According to GGA-PBE, SrGaSiH in P3m1 (+1% (0001) biaxial strain) has an average volume per atom of 19.4 Å^3/atom. Measurements on unstrained SrGaSiH (P3m1) find a volume of 19.00 Å³/atom (diffraction).